[r2SCAN+rVV10] RbBr2Cl (R3m, No. 160): volume = 31.4 Å³/atom
[HSE06+D3] CoSe2Cl2 (P2/m, No. 10): volume = 20.9 Å³/atom
[r2SCAN+rVV10] Na2LuInO4 (C2/m): volume = 12.6 Å³/atom
[r2SCAN meta-GGA] LuIr2Ge2 (I4/mmm, No. 139): volume = 17.2 Å³/atom
[r2SCAN meta-GGA] BaAcGaSi3 (P3m1, No. 156): volume = 25.0 Å³/atom
[r2SCAN+rVV10] BaHo2S4 (Pnma, No. 62): volume = 25.1 Å³/atom
[r2SCAN+rVV10] SrHfSe3 (strontium hafnium selenide) (Cmcm, No. 63): volume = 25.4 Å³/atom
[DFT-LDA] Ba2Pt (Pnma, No. 62): volume = 40.1 Å³/atom
[r2SCAN meta-GGA] A15 Nb3Os (Pm-3n): volume = 17.0 Å³/atom; vs observed: volume = 16.79 Å³/atom (diffraction)
[r2SCAN meta-GGA] CaPtAl (Cmcm, No. 63): volume = 20.3 Å³/atom; vs observed: CaPtAl (Pnma): volume = 19.82 Å³/atom (293 K, diffraction)
[r2SCAN+rVV10] Li2CrI6 (C2/m, No. 12): volume = 31.2 Å³/atom
[r2SCAN meta-GGA] Hg3Cd3Sb4Se12 (R3): volume = 33.0 Å³/atom
[r2SCAN meta-GGA] La2MnPdO6 (R-3, No. 148): volume = 12.4 Å³/atom
[DFT (PBEsol)] LiRhPtAl (F-43m): volume = 12.7 Å³/atom
[r2SCAN meta-GGA] Sr3O(O2)2 (Cm, No. 8): volume = 15.1 Å³/atom
[r2SCAN+rVV10] RbInSe2 (rubidium indium selenide) (I-42d, No. 122): volume = 33.1 Å³/atom; vs observed: RbInSe2 (C2/c): volume = 32.77 Å³/atom (diffraction)
[r2SCAN+rVV10] SrGa2Si (Cmcm, No. 63): volume = 21.5 Å³/atom
[r2SCAN meta-GGA] Na2NiSe2 (Cmc21): volume = 21.2 Å³/atom
[r2SCAN meta-GGA] Li3(N3)Br2 (C2/m, No. 12): volume = 16.0 Å³/atom
[r2SCAN meta-GGA] La3CuSnS7 (P63, No. 173): volume = 24.3 Å³/atom
[r2SCAN+rVV10] sulvanite-type copper tantalum telluride: volume = 25.7 Å³/atom
[r2SCAN+rVV10] CsBaP (P63/mmc, No. 194): volume = 33.8 Å³/atom
[r2SCAN meta-GGA] Y3NiIn3Ga2 (P-62m, No. 189): volume = 21.5 Å³/atom
[r2SCAN meta-GGA] BaCeNi2P2 (P-3m1, No. 164): volume = 19.7 Å³/atom